First-principles data

| formula | symmetry | case | lab value | theory | remark | result |
|---|---|---|---|---|---|---|
| Fe3Co7 | P4/mmm | (001) surface | - | r2SCAN+rVV10 | - | surface energy 3.06 J/m² |
| La2IrO6 | P21/c | - | - | r2SCAN | - | formation energy -2.48 eV per atom |
| Cs2Rh2Sn | R-3m | - | - | r2SCAN+rVV10 | - | volume 40.5 Å³ per atom |
| ZnBeSi2N4 | I-4 | - | - | r2SCAN | - | formation energy -1.13 eV per atom |
| Zr4BN2 | Cmcm | - | - | r2SCAN | - | volume 14.3 Å³ per atom |
| Hf2NbIn(001) | P4/mmm | - | - | r2SCAN | - | surface energy 1.53 J/m² |
| As8Se3 | R-3m | - | - | r2SCAN+D4 | - | magnetic moment 0.00 μB per atom |
| Rb2SiS3 | C2/m | - | volume 29.48 Å³/atom (296 K, diffraction) | r2SCAN | - | volume 30.0 Å³ per atom |
| Bi3ScS6 | R-3 | - | - | HSE06 | - | computed band gap 2.33 eV |
| Ba3PbCl4F4 | P4mm | - | - | the Bethe-Salpeter equation for an X-ray absorption spectrum (on r2SCAN's bands) | at one of Cl's 3 sites | cross-section at the first peak of the Cl K edge by the Bethe-Salpeter equation 0.15 Mb |
| Y3Pd3Sb4 | I-43d | - | - | r2SCAN+rVV10 | - | magnetic moment 0.00 μB per atom |
| ordered Mg0.5Hg0.5Te | P-4m2 | - | - | r2SCAN | - | electronic permittivity by r2SCAN 7.91 |